DFT results

tetragonal cesium rubidium selenide (CsRbSe) (P4/nmm); Slack's formula on PBEsol's elastic constants; κ_L (Slack, 300 K): 0.6 W/m-K
Y6CoBi2 (P-62m); r2SCAN; maximum local moment m_max: 1.34 μ_B; saturation magnetisation μ_0M_s: 0.16 T; Fermi-level spin polarization magnitude: 35 %
rhombohedral sodium rhodium oxide (NaRhO2) (R-3m); PBE; net magnetic moment μ: 0.00 μB per atom
tetragonal magnesium zinc telluride (MgZn3Te4) (I-42m); r2SCAN; theoretical energy band gap: 1.98 eV; vs lab value: MgZn3Te4 (alloy, F-43m): band gap 2.4 eV (UV-vis-NIR transmittance)
monoclinic lutetium hafnium niobium oxide (LuHfNbO6) (Cc); r2SCAN; V/N: 11.6 Å3/atom
rhombohedral lithium strontium arsenide (Li4SrAs2) (R-3m); r2SCAN; mass per unit volume: 3.28 g cm⁻³; formation energy ΔE_cp relative to the most competing phases: -13 meV atom⁻¹; cohesive energy (E_coh): 2.98 eV/atom
monoclinic KBSe3 (Cc); r2SCAN+rVV10; heat of formation: -0.64 eV/atom
orthorhombic cesium iron titanium oxide (Cs2FeTiO4) (Cmc2_1); r2SCAN+U; V/N: 20.4 Å3/atom
orthorhombic SbF3 (antimony trifluoride) (Ama2); r2SCAN+rVV10; V/N: 15.5 Å3/atom; vs lab value: volume 16.76 Å³/atom (diffraction)
trigonal K2NaAg3(CN)6 (P-31m); HSE06; theoretical energy band gap: 3.68 eV
monoclinic PSI3 (P2_1/m); r2SCAN+D4; V/N: 41.0 Å3/atom
monoclinic potassium lanthanum platinum sulfide (KLaPt2S6) (C2/m); HSE06; theoretical energy band gap: 2.14 eV
rhombohedral tungsten molybdenum chloride (WMoCl6) (R32); r2SCAN+U+rVV10; heat of formation: -1.16 eV/atom
Tl2Zr(BO3)2 (P-3); r2SCAN+rVV10; shear modulus: 23 GPa; tensile modulus: 56 GPa
hexagonal potassium platinum carbide (K2PtC2) (P6_3/mmc); r2SCAN; mass per unit volume: 4.21 g cm⁻³; formation energy ΔE_cp relative to the most competing phases: 52 meV atom⁻¹; cohesive energy (E_coh): 4.65 eV/atom
orthorhombic Na3CdO(PO4) (Pna2_1); r2SCAN; V/N: 12.9 Å3/atom
cubic Cs2CdFe(CN)6 (Fm-3m); r2SCAN+rVV10; V/N: 18.9 Å3/atom
orthorhombic MnSiN2 (manganese silicon nitride) (Pna2_1), transition: Néel; r2SCAN linear response, mean field; T_N^MFA (linear response): 892 K
orthorhombic KAuO2 (potassium aurate) (Immm), compare: structure; PBEsol against the same structure; relative energy ΔE_PBEsol referenced to the lower-energy structure reported for the trial: -4 meV atom⁻¹
Na2MnS6 (R-3); r2SCAN; mass per unit volume: 2.71 g cm⁻³; formation energy ΔE_cp relative to the most competing phases: 65 meV atom⁻¹; cohesive energy (E_coh): 3.25 eV/atom
cubic rubidium germanium chloride; r2SCAN+rVV10; mass per unit volume: 3.14 g cm⁻³; formation energy ΔE_cp relative to the most competing phases: 46 meV atom⁻¹; cohesive energy (E_coh): 3.28 eV/atom
cubic barium vanadium oxide (BaVO3) (Pm-3m); r2SCAN+U; theoretical energy band gap: 0.00 eV
orthorhombic calcium lanthanum copper sulfide (CaLaCuS3) (Pmmn); r2SCAN; heat of formation: -1.89 eV/atom
tetragonal TlF (thallium fluoride) (I4_1/amd); r2SCAN; V/N: 28.4 Å3/atom; vs lab value: TlF (Pma2): volume 20.52 Å³/atom (diffraction)
RbIBr2 (Pnma); r2SCAN+rVV10; net magnetic moment μ: 0.00 μB per atom
orthorhombic BiSeCl (bismuth selenochloride) (Pnma); PBE; mass per unit volume: 5.59 g cm⁻³; formation energy ΔE_cp relative to the most competing phases: 19 meV atom⁻¹; cohesive energy (E_coh): 2.87 eV/atom
rhombohedral magnesium tin telluride (Mg5SnTe3) (R3m); r2SCAN; heat of formation: -0.75 eV/atom
LiZrGe (P4/nmm); r2SCAN; mass per unit volume: 5.38 g cm⁻³; cohesive energy (E_coh): 4.38 eV/atom; DOS(E_F): 0.48 per eV per atom
rhombohedral NbBe3 intermetallic (R-3m); r2SCAN; V/N: 10.5 Å3/atom
triclinic TiCl3 (titanium trichloride) (P-1); r2SCAN+rVV10; net magnetic moment μ: 0.00 μB per atom
Cs3AgCoO4 (C2/m); r2SCAN; heat of formation: -1.23 eV/atom
trigonal sodium gold selenide (NaAu3Se2) (P-3m1); HSE06; theoretical smallest direct band-gap energy E_g,dir: 1.81 eV